Simulation summary

formula  symmetry  system  theory  remark  result  lab value
(100) FeRhNi2 surface  I4/mmm, No. 139  3.6 Å thick  GGA-PBEsol  -  net magnetic moment μ 1.35 Bohr magnetons per atom  -
PtAu  P63/mmc  -  r²SCAN  -  formation enthalpy 0.03 eV per atom  -
double perovskite Ba2LuIrO6  -  neutral O vacancy, 30-atom supercell  r2SCAN+rVV10  -  density of states N(E) averaged over approximately EF ± 0.4 eV 0.285 states/eV per atom; spin polarisation near the Fermi level -86.87 %; total magnetic moment per cell 6 μ_B; maximum local spin moment 1.096 μ_B  -
calcium nitride (Ca3N2)  P-3m1, No. 164  (11-20) face, 9.6 Å thick  r²SCAN  -  valence band maximum below the vacuum level 2.94 eV  -
LaY4Se5  R-3m, No. 166  neutral native Se interstitial, 30-atom supercell  r²SCAN  -  maximum host-atom displacement Δr_max 1.448 angstrom  -
LuAgSn  P31m, No. 157  -  HSE  -  density of states N(E) averaged over approximately EF ± 0.4 eV 0.122 states/eV per atom  -
Au6Ag5Ge  Immm  -  PET-OMat-S (machine-learned potential)  -  V/N 17.9 Å^3/atom  -
YAgAl  P31m, No. 157  neutral native Al interstitial, 54-atom supercell  MVS  -  density of states N(E) averaged over approximately EF ± 0.4 eV 0.477 states/eV per atom  -
Hf2Al  I4/mcm  Si substituting for Al, 25% Si  GGA-PBEsol  -  density of states N(E) averaged over approximately EF ± 0.4 eV 0.969 states/eV per atom  -
Ti3V2CN4  I4mm  neutral Ti vacancy (site 3 of 3), 50-atom cell, from the pure elements  r²SCAN  -  formation energy E_f 3.90 eV  -
Cs2ReFBr5  I4mm, No. 107  -  r2SCAN+D3(BJ)-ATM  not the ground state  maximum local spin moment 1.618 μ_B  -
AgPd5InSb  I4mm  -  r2SCAN+SOC  doubtful: it includes the strain energy of another functional's geometry  alloy formation enthalpy from the I4/mmm parent compounds Ag6InSb and Pd6InSb -50.78 meV/atom  -
MgPt5As  P4/mmm, No. 123  -  AM05  -  density of states N(E) averaged over approximately EF ± 0.4 eV 0.443 states/eV per atom  -
Hf3S2SeTe3  R3  sheet, 1 layer  rev-vdW-DF2  -  density of states N(E) averaged over approximately EF ± 0.2 eV 0.215 states/eV per atom  -
magnesium hafnate (MgHfO3)  R-3, No. 148  (10-11) face, 8.7 Å thick  HSE  -  surface formation energy 1.55 J/m²  -
CsRbMg2Bi2  P4mm  -  r²SCAN  -  unit-cell edge length a 5.009 angstrom; lattice parameter c 8.980 angstrom  -
(11-20) diyttrium carbide electride surface  R-3m, No. 166  5.3 Å thick  SG4  -  work function 2.84 eV  Y2C (R-3m): work function 2.9 eV (polycrystal, photoelectron spectroscopy)
K3WS4  I-43m, No. 217  neutral W vacancy, 32-atom supercell  r²SCAN  -  mean radial displacement of the defect's first coordination shell (positive outward) 0.760 angstrom; maximum host-atom displacement Δr_max 0.760 angstrom  -
B27-titanium monoboride  -  substitutional Al impurity at the B site, site fraction 1/16  HSE12s  -  density of states N(E) averaged over approximately EF ± 0.4 eV 0.370 states/eV per atom  -
(010) Au2Ag6Sb surface  Immm, No. 71  17.4 Å thick  HSE  -  computed Eg 0.00 eV  -
K2PbMoWO8  R3m, No. 160  -  HSE  -  computed Eg 4.88 eV  -
BaMg2Bi2  I4/mmm, No. 139  neutral Ba vacancy, 45-atom simulation cell, with respect to the elemental phases  PBEsol+D3(BJ)  doubtful: it includes the strain energy of another functional's geometry  formation energy E_f 3.80 eV  -
Y2InSn2  P4/mbm, No. 127  neutral Sn vacancy, 30-atom supercell  GGA-PBEsol  -  density of states N(E) averaged over approximately EF ± 0.4 eV 0.505 states/eV per atom  -
MgHgS2  R-3m  (11-20) surface, 5.9 Å film  r²SCAN  -  surface formation energy 0.39 J/m²  -
Cu4Cd2SnSiS2Se6  Cm  -  PET-OMAD-S+D3(BJ) (machine-learned potential)  -  formation enthalpy -0.34 eV per atom  -
LaPdSn2  Cmcm  (001) surface, 9.3 Å film  rMS-RPBEl  doubtful: it includes the strain energy of another functional's geometry  surface formation energy 0.78 J/m²  -
HfZrMnFe  F-43m, No. 216  neutral Zr vacancy, 32-atom supercell  PBEsol+DMFT  -  long-time d-shell moment in the paramagnet (maximum over sites) 1.191 μ_B; largest instantaneous d-shell moment m_inst 2.163 μ_B  -
(001) CaLaSe2 surface  I4_1/amd, No. 141  8.9 Å thick  HISS  doubtful  work function 2.10 eV  -
zinc blende gallium(III) nitride  F-43m, No. 216  substitutional vanadium impurity at the Ga site, site fraction 1/16  r²SCAN  -  total magnetic moment per cell 2 μ_B; maximum local spin moment 1.581 μ_B  -
ordered Cs0.5K0.5O4Br  R-3m, No. 166  -  HSE  -  bulk modulus 12 GPa  -
(110) MnFeNiGa surface  F-43m, No. 216  6.0 Å thick  HSE  -  computed Eg 0.00 eV  -
Cu4Te2S  P2_1/m, No. 11  neutral Cu vacancy (site 2 of 3), 28-atom supercell  r2SCAN+SOC  -  density of states N(E) averaged over approximately EF ± 0.4 eV 0.488 states/eV per atom  -